Calculated properties

Calculations on $\mathrm{Ru_{Ti}}$ (site 2 of 3) in rhombohedral Ti$_2$S$_3$ [#148] (on 1 of 12 sublattice sites) with r2SCAN yield a lattice parameter a of 5.934 Å, a length of lattice vector c of 17.29 Å, an average nearest-neighbor distance at the 6-coordinate dopant site of 2.429 Å and a volume change per atom of -0.528 %.
Calculations on RuScBa$_{2}$O$_{6}$ [Fm$\bar{3}$m] with r2SCAN (remark: not the ground state) yield a lattice parameter a of 8.142 Å. Measurements on RuScBa2O6 (Fm-3m) find a = 8.121 Å (powder, combined neutron and synchrotron X-ray Rietveld refinement).
Calculations on N substituting for S (next to 2 Hf and 1 V) in Hf2ZrVS8 [P2/m] (1 in 16) with r2SCAN+D3(BJ) yield a lattice parameter a of 6.189 Å, a lattice parameter b of 3.549 Å, a length of lattice vector c of 11.54 Å, an average nearest-neighbor distance at the 3-coordinate dopant site of 2.041 Å and a volume change per atom of -0.831 %.
Calculations on tetragonal Co$_8$Pt [#139] with PBEsol yield a lattice parameter a of 7.494 Å, a length of lattice vector c of 3.530 Å, a D$_{calc}$ of 11.17 g/cm^3, a mean NN distance of 2.418 Å and an average distance d$_{avg}$ from Co to the 12 nearest atoms of 2.492 Å.
Calculations on Sc4GeTe4 [C2/m] with r2SCAN yield a lattice parameter a of 13.69 Å, a lattice parameter b of 4.078 Å and a length of lattice vector c of 10.09 Å.
With r2SCAN, we obtain for Ni6Zn2C [P4/mmm] a lattice parameter a of 3.709 Å and a length of lattice vector c of 6.937 Å.
With HSE06, we obtain for $\mathrm{As_{Se}}$ in orthorhombic MgCd$_2$S$_2$Se [#44] (on 1 of 5 sublattice sites) a lattice parameter a of 4.099 Å, a lattice parameter b of 4.203 Å, a length of lattice vector c of 17.91 Å, an average nearest-neighbor distance at the 4-coordinate dopant site of 2.622 Å and a volume change per atom of 0.128 %.
With r2SCAN, we obtain for Pb substituting for Sn in CrSnO2 [P63/mmc] (1 in 8) a lattice parameter a of 3.065 Å, a length of lattice vector c of 13.15 Å, an average nearest-neighbor distance at the 2-coordinate dopant site of 2.394 Å and a volume change per atom of 0.896 %.
Calculations on tetragonal PtAu$_3$ [#139] with r2SCAN yield a lattice parameter a of 4.170 Å, a length of lattice vector c of 15.56 Å, a D$_{calc}$ of 19.30 g/cm^3, a mean NN distance of 2.845 Å and a smallest interatomic separation of 2.844 Å.
Calculations on $\mathrm{Zn_{Cd}}$ (site 7 of 8) in trigonal Cd$_8$SSe$_7$ [#156] (on 1 of 24 sublattice sites) with r2SCAN yield a lattice parameter a of 4.303 Å, a length of lattice vector c of 28.07 Å, an average nearest-neighbor distance at the 4-coordinate dopant site of 2.452 Å and a volume change per atom of -0.978 %.
Calculations on $\mathrm{Pd_{Cu}}$ (6-fold site) in rhombohedral CuFeSb [#166] (on 1 of 8 sublattice sites) with PBEsol yield a lattice parameter a of 4.077 Å, a length of lattice vector c of 19.75 Å, an average nearest-neighbor distance at the 6-coordinate dopant site of 2.551 Å and a volume change per atom of 1.467 %.
With r2SCAN, we obtain for P substituting for O (site 2 of 3) in Sr2Sn3O8 [C2/m] (1 in 16) a lattice parameter a of 12.30 Å, a lattice parameter b of 6.547 Å, a length of lattice vector c of 5.424 Å, an average nearest-neighbor distance at the 2-coordinate dopant site of 2.503 Å and a volume change per atom of 3.621 %.
Calculations on orthorhombic Au$_2$Ag [#70] with r2SCAN yield a lattice parameter a of 5.915 Å, a lattice parameter b of 5.916 Å and a length of lattice vector c of 23.93 Å.
With r2SCAN+rVV10, we obtain for tetragonal Cu$_2$MoTe$_4$ [#82] a lattice parameter a of 5.726 Å and a length of lattice vector c of 11.77 Å.
Calculations on Cs3RbAu2P2 [Pm] with r2SCAN yield a lattice parameter a of 6.508 Å, a lattice parameter b of 6.660 Å and a length of lattice vector c of 6.746 Å.
With PBEsol, we obtain for monoclinic Ga$_4$Al$_2$N$_3$P$_3$ [#3] a lattice parameter a of 4.970 Å, a lattice parameter b of 4.943 Å and a length of lattice vector c of 7.815 Å.
With r2SCAN, we obtain for HfCo6Ge4Si2 [P312] a lattice parameter a of 4.958 Å and a length of lattice vector c of 7.594 Å.
Calculations on $\mathrm{Mg_{Ag}}$ in rhombohedral Cs$_3$Ag$_3$P$_2$ [#166] (on 1 of 12 sublattice sites) with r2SCAN yield a lattice parameter a of 6.395 Å, a length of lattice vector c of 21.83 Å, an average nearest-neighbor distance at the 2-coordinate dopant site of 2.452 Å and a volume change per atom of 0.114 %.
With r2SCAN, we obtain for NiAlCu3 [Cm] a lattice parameter a of 4.513 Å, a lattice parameter b of 2.606 Å, a length of lattice vector c of 10.19 Å, a D$_{calc}$ of 7.745 g/cm^3, a mean NN distance of 2.484 Å and an average distance d$_{avg}$ from Al to the 12 nearest atoms of 2.555 Å.
Calculations on tetragonal WFeIr$_6$ [#123] with PBEsol yield a lattice parameter a of 5.401 Å and a length of lattice vector c of 3.820 Å.
Calculations on rhombohedral AgCu [#166] with r2SCAN yield a lattice parameter a of 2.772 Å and a length of lattice vector c of 65.56 Å.
Calculations on Zr2PtPdAlGa [Amm2] with r2SCAN yield a lattice parameter a of 5.848 Å, a lattice parameter b of 4.508 Å, a length of lattice vector c of 7.812 Å, a D$_{calc}$ of 9.363 g/cm^3, a mean NN distance of 2.698 Å and an average distance d$_{avg}$ from Ga to the 11 nearest atoms of 2.866 Å.
With r2SCAN, we obtain for monoclinic Ba$_2$GaSnAs [#11] a lattice parameter a of 7.996 Å, a lattice parameter b of 4.637 Å, a length of lattice vector c of 10.22 Å, a D$_{calc}$ of 4.943 g/cm^3, a mean NN distance of 2.778 Å and a lattice angle β of the conventional cell of 107.5 °.
With r2SCAN, we obtain for tetragonal V$_2$MoSi [#131] a lattice parameter a of 4.709 Å and a length of lattice vector c of 4.840 Å.